First-principles data

Sc3CoIn2 (P4/mmm), -1.2% biaxial strain in the (110) plane / HSE06 hybrid DFT / calculated E_gap: 0.00 eV
CaAgSb (P63mc) / DFT (PBEsol) / second-order elastic constant C44: 37.83 GPa / Voigt-Reuss-Hill Poisson ratio ν_VRH: 0.267 / polycrystalline P-wave velocity: 4.045 km/s / S-wave velocity of the polycrystalline material: 2.282 km/s / elastic Debye temperature θD: 262.0 K
CsZnScF6 (P312) / SCAN+rVV10 / atomic volume: 18.2 Å³ per atom
SbInO3 (Pna2_1) / MACE-MPA-0+D3(BJ) (machine-learned potential) / atomic volume: 13.9 Å³ per atom
InHfSb (P4/nmm) / r2SCAN meta-GGA / D(E) averaged from about 0.2 eV below to about 0.2 eV above EF: 0.300 states/eV per atom
LiMgBi (P6_3mc) / r2SCAN meta-GGA / me*: 0.06 m₀
InAl3P2SbAs (Amm2), under 1.5 GPa pressure / HSE06 hybrid DFT / calculated Eg^dir: 0.811 eV
Sr2PbO4-type Cd2SnO4, [001], [010] shear strain component = +3.6% / CHGNet 0.3.0+D3(BJ) (machine-learned potential) / energy relative to the unstrained structure: 2.024 meV/atom / shear component of the stress tensor: 1.343 GPa
Zn2Al7 (P-31m) / AM05 (remark: doubtful) / D(E) averaged from about 0.2 eV below to about 0.2 eV above EF: 0.356 states/eV per atom
HP1-SiS2 / SCAN+rVV10 / atomic volume: 22.9 Å³ per atom; vs experiment: SiS2 (I-42d): volume 21.34 Å³/atom (diffraction)
BaCu2O2 (I4_1/amd) / PET-MAD-S 1.6 (machine-learned potential) / isotropic average of the lattice thermal conductivity tensor at 300 K: 2.395 W/(m K) / lattice thermal conductivity κ⊥ (normal to c) at 300 K: 2.684 W/(m K) / c-axis phonon thermal conductivity κph at T = 300 K: 1.817 W/(m K) / average lattice thermal conductivity of the isotopically pure crystal at 300 K: 2.405 W/(m K)
Sr2PbSnO6 (P2_1/c) / r2SCAN meta-GGA / average nearest-neighbor distance around Sr (CN = 8): 2.688 angstrom
Ba4Y3LuO10 (Cm), under biaxial strain of -3% in the (010) plane / DFT (PBEsol) / energy relative to the unstrained structure: 16.34 meV/atom / average in-plane stress (σxx + σyy)/2 (tensile > 0): -4.974 GPa
PNO2F6 (C2/m) / r2SCAN+rVV10 (remark: doubtful) / hole effective mass mh* harmonically averaged over directions: 8.802 m₀
BeZnSe2 (I-42d) / r2SCAN meta-GGA / crystallographic density Dx: 4.880 g/cm3 / mean nearest-neighbour (NN) spacing: 2.296 angstrom / cell parameter a: 5.434 angstrom / c lattice constant: 10.71 angstrom / mean distance d_avg of the 4 nearest atoms from the Zn site: 2.444 angstrom
beta-ZrSi (Cmcm), +1% biaxial strain in the (010) plane / HISS / lowest ω_opt(Γ) (< 0 if imaginary): 157.9 cm^-1
full-Heusler LuPd2Sn, [001], [110] shear strain component = +1.5% / WC / calculated E_gap: 0.00 eV; vs experiment: unstrained LuPd2Sn (Fm-3m): band gap 0 eV (a metal, no gap)
Sc3VN4 (Cmmm) / HSE06 hybrid DFT (remark: doubtful: the run may have ended in a false, metastable or unconverged electronic or spin state) / calculated E_gap: 0.00 eV
ZrWCoSi2 (F222) / HSE06 hybrid DFT / D(E) averaged from about 0.4 eV below to about 0.4 eV above EF: 0.333 states/eV per atom / spin polarization around the Fermi energy: 0.06 % / highest spin moment of any atom: 2.027 μ_B
Mo3W5 (I-4m2), in the Nb3W5 lattice / rev-vdW-DF2 / D(E) averaged from about 0.2 eV below to about 0.2 eV above EF: 0.536 states/eV per atom
ZnPbSb2 (I-42d) / HISS / D(E) averaged from about 0.4 eV below to about 0.4 eV above EF: 0.040 states/eV per atom
NbPt2 (Cmcm) / HSE06 hybrid DFT / lowest ω_opt(Γ) (< 0 if imaginary): 36.92 cm^-1
K3NaN4Cl2 (Cm) / HSE06 hybrid DFT / D(E) averaged from about 0.4 eV below to about 0.4 eV above EF: 0.328 states/eV per atom / ΔH_mix relative to K2N2Cl (C2/m) and Na2N2Cl (C2/m): 12.93 meV/atom
seifertite (SiO2) (Pbcn) / r2SCAN meta-GGA / highest Γ-point phonon frequency of the simulation cell: 933.0 cm^-1